{"compound": "Cu-Zn-Ga compound Cu₂ZnGa", "space_group": "P3̄m1, no. 164", "method": "PBEsol, Reuss's bound at 300 K", "Reuss-averaged bulk modulus at 300 K (PBEsol) [GPa]": 114.1}
{"compound": "La-Pd-Ga compound LaPd₂Ga₂", "space_group": "P4/nmm, no. 129", "method": "PBEsol, Reuss's bound at 300 K", "Reuss-averaged bulk modulus at 300 K (PBEsol) [GPa]": 105}
{"compound": "B2 AuZn", "space_group": "Pm3̄m, no. 221", "method": "PBEsol, Reuss's bound at 300 K", "Reuss-averaged bulk modulus at 300 K (PBEsol) [GPa]": 128.2, "expt.": "bulk modulus 138.4 GPa (single crystal, from measured elastic constants)"}
{"compound": "Ni2Ga3", "space_group": "P-3m1", "method": "PBEsol, Reuss's bound at 300 K", "Reuss-averaged bulk modulus at 300 K (PBEsol) [GPa]": 134.5}
{"compound": "PuCr2B6", "space_group": "Immm", "method": "PBEsol, Reuss's bound at 300 K", "Reuss-averaged bulk modulus at 300 K (PBEsol) [GPa]": 241.7}
{"compound": "TaO (tantalum oxide)", "space_group": "Pm3̄m, no. 221", "method": "PBEsol, Reuss's bound at 300 K", "Reuss-averaged bulk modulus at 300 K (PBEsol) [GPa]": 275}
{"compound": "Th₂IrGe₂ (thorium iridium germanide)", "space_group": "C2/m, no. 12", "method": "PBEsol, Reuss's bound at 300 K", "Reuss-averaged bulk modulus at 300 K (PBEsol) [GPa]": 107}
{"compound": "BaOs₄Sb₁₂ (barium osmium antimonide)", "space_group": "Im3̄, no. 204", "method": "PBEsol, Reuss's bound at 300 K", "Reuss-averaged bulk modulus at 300 K (PBEsol) [GPa]": 104.4}
{"compound": "LuFe₂B₆ (lutetium iron boride)", "space_group": "Immm, no. 71", "method": "PBEsol, Reuss's bound at 300 K", "Reuss-averaged bulk modulus at 300 K (PBEsol) [GPa]": 245.2}
{"compound": "BaSi₂ (barium silicide)", "space_group": "P6₃/mmc, no. 194", "method": "PBEsol, Reuss's bound at 300 K", "Reuss-averaged bulk modulus at 300 K (PBEsol) [GPa]": 55.2, "expt.": "BaSi2 (Pnma): bulk modulus 27.94 GPa (powder, high-pressure X-ray diffraction)"}
{"compound": "Lu-Ni-Cd compound LuNiCd₅", "space_group": "Cmcm, no. 63", "method": "PBEsol, Reuss's bound at 300 K", "Reuss-averaged bulk modulus at 300 K (PBEsol) [GPa]": 69.8}
{"compound": "VFeP (vanadium iron phosphide)", "space_group": "Pnma, no. 62", "method": "PBEsol, Reuss's bound at 300 K", "Reuss-averaged bulk modulus at 300 K (PBEsol) [GPa]": 257.3}